Computed values

Be2Mg3Se2Te3 (R3m) | SCAN | calculated bandgap: 1.89 eV
NbFe2Ni5 (No. 139) | GGA-PBEsol | net magnetization: 0.78 Bohr magnetons per atom
ScGeBiTe4, nanosheet, +3% biaxial strain in its plane | vdW-DF2 | calculated bandgap: 0.70 eV
GeBi2S2Te2 (No. 25) | OFR2 (remark: doubtful: it includes the strain energy of another functional's geometry) | E_f: -0.14 eV atom⁻¹
PbHgZnTe3 (No. 107), at 2 GPa | r²SCAN | volume strain ε_V: -3.894 %
NdPd2Sn2 (I4/mmm) | PBEsol+SOC | electronic DOS in a window of about ±0.2 eV centered on the Fermi energy: 1.661 states/eV per atom | highest spin magnetic moment among all atomic sites: 3.127 μB | largest magnitude of the atomic orbital moment μ_L: 2.768 μB
Pb6S2SeTe3 (No. 12) | HSE | calculated bandgap: 1.03 eV
silicon tetrahydride (No. 217), -2.4% biaxial strain in the (111) plane, other dimensions held | r²SCAN+rVV10 | calculated smallest direct gap: 7.188 eV
PdAgZnAl (No. 129) | GGA-PBEsol | electronic DOS in a window of about ±0.4 eV centered on the Fermi energy: 0.267 states/eV per atom
C14H14N4O4 (No. 2) | TASK | calculated bandgap: 1.98 eV
Ti5Ge2Si3 (P2/m), at 4.5 GPa | r²SCAN | atomic volume: 14.4 Å^3/atom
Zr6RuGa2 (P-62m) | OFR2 | atomic volume: 19.8 Å^3/atom
Cu3Co (No. 71) | GGA-PBEsol | electronic DOS in a window of about ±0.2 eV centered on the Fermi energy: 0.949 states/eV per atom | mean magnitude of the group velocity on the Fermi surface: 2.622 10⁵ m/s | spin polarization ratio near the Fermi energy: -61.93 % | highest spin magnetic moment among all atomic sites: 1.349 μB
Rb2PdH6 (No. 225) | PBEsol0 | calculated bandgap: 5.18 eV
BaHgAsF (No. 129), at 4.5 GPa | GGA-PBEsol | atomic volume: 21.1 Å^3/atom
PbCd2SeTe2 (No. 156), at 0.5 GPa | GGA-PBEsol | average electron effective mass: 0.18 m₀
YOs2GeP (No. 107) | MACE-MPA-0 (machine-learned potential) | K_0: 159 GPa
BaCoZnAl (No. 160) | TPSS | electronic DOS in a window of about ±0.2 eV centered on the Fermi energy: 0.791 states/eV per atom | mean magnitude of the group velocity on the Fermi surface: 3.197 10⁵ m/s
SnInBiTe4, nanosheet | TASK (remark: doubtful) | E_vac − E_VBM: 5.25 eV
Ba2CaN2 (No. 139) | r²SCAN (remark: doubtful) | E_f: -0.43 eV atom⁻¹
V2Sn3S3Se7 (No. 156) | v2-sregTM | net magnetization: 0.14 Bohr magnetons per atom
Ta5Mn4Ni (No. 123), +3% biaxial strain in the (001) plane | HSE (remark: doubtful) | electronic DOS in a window of about ±0.2 eV centered on the Fermi energy: 0.392 states/eV per atom
Fe7Pt3PdNi3 (No. 99) | PET-OMat-S (machine-learned potential) | E_f: -0.11 eV atom⁻¹
Nb5Te4 (No. 87), -0.5% biaxial strain in the (001) plane | PET-OMAD-S (machine-learned potential) | atomic volume: 21.2 Å^3/atom; vs experimental value: unstrained Nb5Te4 (I4/m): volume = 21.63 Å³/atom (diffraction)